DFT results

AlLaPAs (Cm) / PET-OMat-S (machine-learned potential) (remark: without LO-TO splitting) / highest phonon wavenumber at q = 0 (without LO–TO splitting) 431 1/cm
MnCu₂GeSe₃Te (Cm) / PET-OMat-S (machine-learned potential) (remark: without LO-TO splitting) / highest phonon wavenumber at q = 0 (without LO–TO splitting) 230 1/cm
ordered In₀.₂₅Ga₀.₇₅P₀.₅Sb₀.₅ (P3m1), +3% biaxial strain in the (0001) plane / DFT (PBEsol) (remark: without LO-TO splitting) / highest phonon wavenumber at q = 0 (without LO–TO splitting) 332 1/cm
D03 Fe3Ga (Fm-3m) / MACE-MPA-0 (machine-learned potential) (remark: without LO-TO splitting) / highest phonon wavenumber at q = 0 (without LO–TO splitting) 235 1/cm
chalcopyrite CuInS2 (I-42d), +3% biaxial strain in the (001) plane / DFT-LDA (remark: without LO-TO splitting) / highest phonon wavenumber at q = 0 (without LO–TO splitting) 318 1/cm [expt.: unstrained CuInS2 (I-42d): highest zone-centre phonon = 328 cm⁻¹ (infrared spectroscopy)]
ordered SnW₀.₅Mo₀.₅S₄ (P3m1) / r²SCAN+rVV10 (remark: without LO-TO splitting) / highest phonon wavenumber at q = 0 (without LO–TO splitting) 433 1/cm
AgCaSrP (F4̄3m) / PET-OMAD-S (machine-learned potential) (remark: without LO-TO splitting) / highest phonon wavenumber at q = 0 (without LO–TO splitting) 169 1/cm
fluorite-type SrCl₂ (Fm3̄m), -1.6% uniaxial strain along [110] / PBEsol+D3(BJ) (remark: without LO-TO splitting) / highest phonon wavenumber at q = 0 (without LO–TO splitting) 194 1/cm
Cd3Zn2S4Se (R3m) / Stillinger-Weber (force field) (remark: without LO-TO splitting) / highest phonon wavenumber at q = 0 (without LO–TO splitting) 444 1/cm
BaSrPdAg (Amm2), -2% biaxial strain in the (001) plane / DFT (r2SCAN) (remark: without LO-TO splitting) / highest phonon wavenumber at q = 0 (without LO–TO splitting) 121 1/cm
Pb6S5Se (C2/m) / DFT (PBEsol) (remark: without LO-TO splitting) / highest phonon wavenumber at q = 0 (without LO–TO splitting) 220 1/cm
CuPt₂Co (P4/mmm) / hybrid DFT (HSE06) (remark: without LO-TO splitting) / highest phonon wavenumber at q = 0 (without LO–TO splitting) 232 1/cm
L12 Al₃Ti (Pm3̄m), +3% shear strain between [110] and [001] / HSEsol (remark: without LO-TO splitting) / highest phonon wavenumber at q = 0 (without LO–TO splitting) 371 1/cm
Ag₂Ba₂S₂Se (C2/m) / SevenNet-l3i5 (machine-learned potential) (remark: without LO-TO splitting) / highest phonon wavenumber at q = 0 (without LO–TO splitting) 213 1/cm
W₅Ti₂ (R3̄m) / DFT (PBEsol) (remark: without LO-TO splitting) / highest phonon wavenumber at q = 0 (without LO–TO splitting) 292 1/cm
Au₂InSb (Pm), -0.75% uniaxial strain along [010] / DFT (PBEsol) (remark: without LO-TO splitting) / highest phonon wavenumber at q = 0 (without LO–TO splitting) 142 1/cm
ordered AlAs₀.₅Sb₀.₅ (Pmn2₁) / DFT (r2SCAN) (remark: without LO-TO splitting) / highest phonon wavenumber at q = 0 (without LO–TO splitting) 368 1/cm
Au₂RhHf (P4/mmm) / hybrid DFT (HSE06) (remark: without LO-TO splitting) / highest phonon wavenumber at q = 0 (without LO–TO splitting) 178 1/cm
TeS₂ (R3̄m), -2% biaxial strain in the (0001) plane / rVV10 (remark: without LO-TO splitting) / highest phonon wavenumber at q = 0 (without LO–TO splitting) 289 1/cm
ordered Zn₀.₅Hg₀.₅C₂N₂Se₁.₅S₀.₅ (P1) / DFT (r2SCAN) (remark: without LO-TO splitting) / highest phonon wavenumber at q = 0 (without LO–TO splitting) 2214 1/cm
hexagonal-diamond Ge, +1% uniaxial strain along [1-100] / DFT-LDA (remark: without LO-TO splitting) / highest phonon wavenumber at q = 0 (without LO–TO splitting) 293 1/cm [expt.: unstrained Ge (4-layer polytype, P63/mmc): highest zone-centre phonon = 299 cm⁻¹ (powder, Raman)]
Zr3Co (Cmcm), +0.75% shear strain between [010] and [001] / EAM (force field) (remark: doubtful: it relaxed to a cell whose proportions differ from the given one's by over 8%; without LO-TO splitting) / highest phonon wavenumber at q = 0 (without LO–TO splitting) 237 1/cm
Ca₂TeH₂ (I4/mmm) / DFT (PBEsol) (remark: without LO-TO splitting) / highest phonon wavenumber at q = 0 (without LO–TO splitting) 960 1/cm
AlCuBr₄ (I4̄), on the lattice of CuAlCl4 / DFT (r2SCAN) (remark: without LO-TO splitting) / highest phonon wavenumber at q = 0 (without LO–TO splitting) 406 1/cm
Be₂Cd₃Se₂Te₃ (R3m) / PET-OMAD-S (machine-learned potential) (remark: without LO-TO splitting) / highest phonon wavenumber at q = 0 (without LO–TO splitting) 489 1/cm
CoNb₄ (Fmmm) / PET-OMat-S (machine-learned potential) (remark: without LO-TO splitting) / highest phonon wavenumber at q = 0 (without LO–TO splitting) 230 1/cm
Na3BiS4 (I-42m), on the lattice of Ag3BiS4 / DFT (r2SCAN) (remark: without LO-TO splitting) / highest phonon wavenumber at q = 0 (without LO–TO splitting) 364 1/cm
Sc₆TeSe₁₂ (R3̄) / SevenNet-0 (machine-learned potential) (remark: without LO-TO splitting) / highest phonon wavenumber at q = 0 (without LO–TO splitting) 199 1/cm
Sc3In3Ga2N8 (P2/m), -2.4% biaxial strain in the (010) plane / DFT (r2SCAN) (remark: without LO-TO splitting) / highest phonon wavenumber at q = 0 (without LO–TO splitting) 679 1/cm
Ca₂NI (P6₃/mmc), +1% biaxial strain in the (10-10) plane / DFT (r2SCAN) (remark: without LO-TO splitting) / highest phonon wavenumber at q = 0 (without LO–TO splitting) 465 1/cm
RhLuH₆ (R3̄m) / hybrid DFT (HSE06) (remark: without LO-TO splitting) / highest phonon wavenumber at q = 0 (without LO–TO splitting) 2104 1/cm
Ni₆ZrSi₄ (P6̄m2) / DFT (PBEsol) (remark: without LO-TO splitting) / highest phonon wavenumber at q = 0 (without LO–TO splitting) 432 1/cm